At the PET-OMat-S (machine-learned potential) level, KTlZn2P2 (P-3m1) shows a second-order elastic constant C44 of 15.61 GPa, an isotropic Poisson ratio (VRH) of 0.236, a polycrystalline longitudinal sound velocity of 3.770 km/s, a transverse sound velocity vt of the polycrystalline aggregate of 2.216 km/s and a Debye temperature from elastic constants of 251.0 K. At the r²SCAN level, L12 Fe3Pt (biaxially strained by +1% in the (111) plane) (remark: doubtful) shows an energy difference ΔE with respect to the unstrained lattice of -5.083 meV per atom. According to PET-OMAD-S (machine-learned potential), Cu2HgSnS2Se2 (C2) has a modulus of rigidity (Hill average) of 20.49 GPa, a Hill-averaged Young's modulus of 55.59 GPa, an isotropic Poisson ratio (VRH) of 0.356, a polycrystalline longitudinal sound velocity of 3.851 km/s, a transverse sound velocity vt of the polycrystalline aggregate of 1.819 km/s and a Debye temperature from elastic constants of 216.2 K. According to GGA-PBEsol, TiPd2Ag4 (C2/m) has a cell volume per atom of 15.8 Å³/atom. At the SevenNet-0 (machine-learned potential) level, TiWIr6 (P-6m2) shows a second-order elastic constant C44 of 84.88 GPa, an isotropic Poisson ratio (VRH) of 0.372, a polycrystalline longitudinal sound velocity of 4.713 km/s, a transverse sound velocity vt of the polycrystalline aggregate of 2.127 km/s and a Debye temperature from elastic constants of 291.2 K. According to vdW-DF, ordered Pd2In0.5Ga2.5 (Cm) (+6.75% shear deformation between [010] and [100]) has a near-Fermi-level density of states (DOS, window half-width ≈ 0.2 eV) of 0.283 states/eV per atom. At the MACE-MPA-0 (machine-learned potential) level, ordered SrIn0.75Al0.25 (Pmm2) (+2.4% shear deformation between [100] and [001]) shows an energy difference ΔE with respect to the unstrained lattice of 0.637 meV per atom and a stress in shear of 0.245 GPa. According to r2SCAN+rVV10, Mo5Ni2 (C2/m) (at a pressure of 9 GPa) has a near-Fermi-level density of states (DOS, window half-width ≈ 0.2 eV) of 0.755 states/eV per atom. At the DSH level, C2H8N2 (P21/c) (at 3 GPa) shows a calculated band gap Eg of 8.20 eV. According to HSE06+D3(BJ), Ta3ReS6Se2 (Imm2) (biaxially strained by +3% in the (010) plane) has a near-Fermi-level density of states (DOS, window half-width ≈ 0.4 eV) of 0.306 states/eV per atom. At the GGA-PBEsol level, SrRu2O6 (P-31m) shows a formation energy from the elements of -1.55 eV/atom. According to WC, rock-salt InN (Fm-3m) (biaxially strained by -1.6% in the (001) plane) has a cell volume per atom of 12.6 Å³/atom. Measurements on unstrained InN (P63mc) find a volume of 15.39 Å³/atom (diffraction). According to r²SCAN, Zn2Bi2O7 (C2/m) has an average Bi-site bond length (4 nearest neighbors) of 2.019 Å. According to GGA-PBEsol, Cd3Zn3SeTe5 (P2/m) (at a pressure of 3 GPa) has a cell volume per atom of 23.0 Å³/atom. According to r2SCAN+D3(BJ)-ATM, C2H2BClF3N (P-1) (at a pressure of 1.5 GPa) has a calculated band gap Eg of 5.01 eV. At the r²SCAN level, CaHF (F-43m) shows a cell volume per atom of 13.4 Å³/atom. According to AM05, ordered Ba0.5Sr0.5O (P-6m2) (uniaxial strain ε = +1% along [11-20]) has an energy difference ΔE with respect to the unstrained lattice of 0.559 meV per atom and a uniaxial stress (+ tensile, − compressive) of 0.948 GPa. At the TM level, hcp Al (P63/mmc) (at a pressure of 5 GPa) shows a near-Fermi-level density of states (DOS, window half-width ≈ 0.2 eV) of 0.401 states/eV per atom, an average electron speed at the Fermi level of 14.20 10⁵ m/s and a ΔH relative to BCC of -78.74 meV per atom. According to PET-OMat-S (machine-learned potential), MnO (Cm) (at a pressure of 4 GPa) (remark: doubtful) has a cell volume per atom of 13.8 Å³/atom. Experiment gives MnO (Fm-3m) at ambient pressure a volume of 10.99 Å³/atom (diffraction). At the PET-OMAD-S (machine-learned potential) level, CdAl4Sb4Te (R3m) shows a formation energy from the elements of -0.16 eV/atom. At the LAK level, Ga2S2Te (I41md) (uniaxial strain ε = +0.5% along [100]) shows a calculated band gap Eg of 2.69 eV. At the PET-OMAD-S (machine-learned potential) level, NbMo5 (P-3m1) shows a cell volume per atom of 15.6 Å³/atom. According to PET-OMat-S (machine-learned potential), ordered Hf0.5Zr0.5O2 (P-4m2) (biaxially strained by +1.2% in the (001) plane) has an energy difference ΔE with respect to the unstrained lattice of 5.549 meV per atom and an average in-plane stress (σxx + σyy)/2 (tensile > 0) of 6.370 GPa. According to GGA-PBEsol, ordered In0.5Ga0.5N (P3m1) has a Debye temperature from elastic constants of 457.5 K.